Calculated properties

| compound | symmetry | system | theory | result | observed |
|---|---|---|---|---|---|
| trigonal Sb1 Te2 | P-3m1 | (01-13) face | r2SCAN+rVV10 | specific surface energy 0.25 J m-2 | - |
| rhombohedral Co1 Fe1 Li2 O4 | R-3m | wavelength: 193 | HSE06 with independent particles, at long wavelengths | HSE06 independent-particle refractive index in the long-wavelength limit 2.11; Δn(ω→0) (IPA on HSE06 bands) 0.174 | - |
| tetragonal Ga1 Ge1 Nb1 O6 | I-4 | gap: HSE06, wavelength: 193, period: 100, width: 30, height: 150 | Meep, on r2SCAN with the gap of HSE06 | extinction ratio of the wire grid at 193 nm 45.5 dB; WGP transmission T (λ = 193 nm) 28 % | - |
| CaO | P-6m2 | temperature: 300 | Boltzmann equation in PET-MAD, on a structure that the potential relaxed and DFT didn't | orientationally averaged κph at T = 300 K from the BTE with MLIP force constants 11.31 W/mK; lattice thermal conductivity along the most conductive direction at 300 K from the Boltzmann transport equation with a machine-learned potential 12.77 W/mK; smallest eigenvalue of κ_lat (ML potential, phonon BTE, T = 300 K) 8.38 W/mK; lattice thermal conductivity anisotropy ratio κ_max/κ_min at 300 K (BTE, machine-learned potential) 1.52; directionally averaged lattice thermal conductivity κL of the isotopically pure crystal at 300 K from the phonon BTE with an ML potential 11.58 W/mK; avg. phonon linewidth/frequency (300 K, BTE, ML potential) 1.81 % | CaO (Fm-3m): thermal conductivity 30 W/(m K) (300 K) |
| LaZrTaO6 | P312 | - | PBE0 | clamped-ion dielectric permittivity ε(∞) 3.89; lowest optical phonon frequency at Γ 79 cm⁻¹; highest Γ-point phonon frequency including LO–TO splitting 752 cm⁻¹ | - |
| trigonal Pb2 Tl1 | P-3m1 | spin-orbit: if heavy | Eliashberg theory (on r2SCAN's linear response, with PBEsol's spin-orbit correction) | r2SCAN superconducting coherence length in the clean limit, including any spin-orbit correction 45 nm; relative spread of the superconducting gap over the Fermi surface (r2SCAN, with any SOC correction) 28 %; product λ⟨ω²⟩ of EPC constant and mean square phonon frequency in r2SCAN, with any SOC correction 46 meV² | - |
| tetragonal ordered Cd0.75Zn0.25Ge0.5Si0.5As2 | P-4 | - | r2SCAN+rVV10 | shear modulus μ 35 GPa; E 90 GPa | - |
| rhombohedral Ag2 Hf1 O3 | R3c | temperature: 900, bands: hse06, carriers: electrons, doping: 19 | AMSET without the carriers' screening of phonons (r2SCAN's bands fitted to HSE06's, with spin-orbit coupling) | n-type Seebeck coefficient S (10¹⁹ cm⁻³, 900 K, AMSET) -388 uV/K; n-type PF_max at 900 K calculated with AMSET 4.7 μW/(cm K²); (S²σ)_max along the best-performing axis (n-type, T = 900 K, AMSET) 10.3 μW/(cm K²); AMSET peak σS² along the most favourable axis divided by σS² along the least favourable axis at equal n-type doping and 900 K 5.4; zT_max (n-type, 900 K, assumed κ_lat) 0.32 | - |